In2Cu3SnSb3 (space group Cm), -3% uniaxial strain along [010] by DFT-r2SCAN (remark: doubtful: the k-mesh, or the interpolation on it, may be too coarse) → strain energy per atom -0.186 meV atom⁻¹, axial stress under uniaxial loading (tensile positive) -0.261 GPa
SbGaO2Se (space group P4mm), -0.75% biaxial strain in the (001) plane by DFT-r2SCAN → optical absorption threshold at 10 per micron 2.424 eV, reflectance at 589 nm 30.36 %, index of refraction at 589 nm 3.453, imaginary refractive index (589 nm) 0.050, index of refraction at 193 nm 1.824, imaginary refractive index (193 nm) 1.857
C4H6N2Te2Ge (space group Pmmn), at 4 GPa by r²SCAN+D3(BJ) (remark: without LO-TO splitting) → ω_max(Γ) 3173 cm⁻¹
CoFe8Ni3 (space group P2/m) by EAM (force field) → cell volume per atom 11.6 Å³/atom
Ag6Au2In (space group Immm) by MACE-MPA-0 (machine-learned potential) → lowest zone-center optical phonon frequency (negative if imaginary) 61.54 cm⁻¹
C7H4Cl2O (space group P21), -1.5% biaxial strain in the (001) plane by HISS → CBM effective mass 3.19 m₀
C20H13Br2Sb (space group P-1) by HSE06+D3 → cell volume per atom 12.4 Å³/atom
Rh3PtCu4 (space group P2/m) by DFT-r2SCAN → enthalpy of formation 0.00 eV atom⁻¹
Sr2Bi2S7 (space group Imma) by DFT-r2SCAN → density of electronic states g(E) within roughly 0.4 eV on either side of the Fermi level 0.252 states/eV per atom
W2Rh2CoAl5 (space group P-1), C2/m order by PET-OMat-S (machine-learned potential) → cell volume per atom 14.1 Å³/atom
C12H4N4S3 (space group Pna2_1), at 3 GPa by r²SCAN+D3(BJ) → cell volume per atom 10.6 Å³/atom [observed: C12H4N4S3 (Pna21) at ambient pressure: volume = 12.41 Å³/atom (173 K, diffraction)]
Ba4CuAgAu2O8 (space group I4/mmm) by DFT-PBEsol → cell volume per atom 17.2 Å³/atom
Ga6PAs5 (space group C2) by DFT-HSE06 → cell volume per atom 22.5 Å³/atom
EuPtGe3 (space group I4mm) by DFT-PBEsol → cell volume per atom 19.6 Å³/atom [observed: volume = 20.05 Å³/atom (293 K, diffraction)]
PtInGa (space group P4/nmm) by DFT-HSE06 → calculated band-gap energy 0.00 eV
Rb2ZnGeSe4 (space group P4/nbm) by PET-OMAD-S (machine-learned potential) → enthalpy of formation -0.79 eV atom⁻¹